Hg3ZnSeTe3 (space group #6) by DFT-HSE06 → volume per atom 32.2 A^3/atom
AlB4N3P2 (space group #44) by MS0 → volume per atom 9.3 A^3/atom
TiNi2Si2 (space group I4/mmm) by optB86b-vdW → volume per atom 12.9 A^3/atom
CsBe4P3 (space group #123) by PET-OMat-S (machine-learned potential) → volume per atom 17.2 A^3/atom
ordered In0.75Al0.25As (space group #38) by AM05 → volume per atom 26.9 A^3/atom
PtB (space group #63) by TM → volume per atom 10.6 A^3/atom [observed: PtB (P63/mmc): volume 9.91 Å³/atom (diffraction)]
antiperovskite Sr3SnO (space group #221), uniaxial strain ∥ [001]: -1.6% by DFT-HSE06 → volume per atom 26.9 A^3/atom
NbRhCo4 (space group #216) by DFT-r2SCAN → volume per atom 12.4 A^3/atom
MgZn4O5 (space group R-3m) by DFT-r2SCAN → volume per atom 9.6 A^3/atom
stannite-type Cu2HgSnTe4 by r²SCAN+D3(BJ) → volume per atom 29.7 A^3/atom
La3RuZn2 (space group P4/mmm), -2.4% biaxial strain in the (001) plane by OFR2 → volume per atom 23.9 A^3/atom
Mg2Y (space group #227) by DFT (LDA) → volume per atom 24.3 A^3/atom [observed: Mg2Y (P63/mmc): volume 25.65 Å³/atom (diffraction)]
NbRu2Ti (space group #225) by DFT-HSE06 → volume per atom 14.9 A^3/atom
WZr3C4 (space group #38) by TM → volume per atom 15.3 A^3/atom
Pd3Cu (space group #139) by DFT-r2SCAN → volume per atom 14.2 A^3/atom
Ag2HgSiO4 (space group #121) by DFT-HSE06 → volume per atom 14.6 A^3/atom
CdHg2ZnTe4 (space group I-4) by rev-vdW-DF2 → volume per atom 34.8 A^3/atom
Ba2Ca2SiGeS8 (space group Pm) by GAM → volume per atom 26.3 A^3/atom
MgCd2Se2Te (space group #44) by PET-OMat-S (machine-learned potential) → volume per atom 31.1 A^3/atom
Ba2AlTaO6 (space group #225), external pressure of 5 GPa by vdW-DF-cx → volume per atom 12.3 A^3/atom
Y4NO3 (space group #221) by DFT-HSE06 → volume per atom 13.8 A^3/atom
TaW5 (space group #65), uniaxial strain ∥ [001]: -1.2% by r²SCAN+D3(BJ) → volume per atom 15.9 A^3/atom
ZrTaZn (space group #74) by DFT (LDA) → volume per atom 17.7 A^3/atom
CaLu3 (space group #187) by DFT-PBEsol → volume per atom 29.8 A^3/atom
Bi3InS6 (space group #160) by r²SCAN+D3(BJ) → volume per atom 25.1 A^3/atom
TiW2RuN4 (space group #164) by r²SCAN+SOC → volume per atom 10.0 A^3/atom
Rh2NiZn4 (space group #139) by DFT-r2SCAN → volume per atom 14.1 A^3/atom
ordered Ta0.5Nb1.5Mn (space group #42) by DFT-r2SCAN → volume per atom 16.3 A^3/atom
PbSnSe2 (space group #123), under biaxial strain of -1.6% in the (001) plane by sX-LDA → volume per atom 26.5 A^3/atom
ordered Ba2Sb0.25P0.75 (space group #38) by DFT-HSE06 → volume per atom 37.9 A^3/atom
BaLa2Cu (space group P4mm) by DFT-HSE06 → volume per atom 36.0 A^3/atom
BaGaAlTe4 (space group P4/nbm) by MS1 → volume per atom 36.4 A^3/atom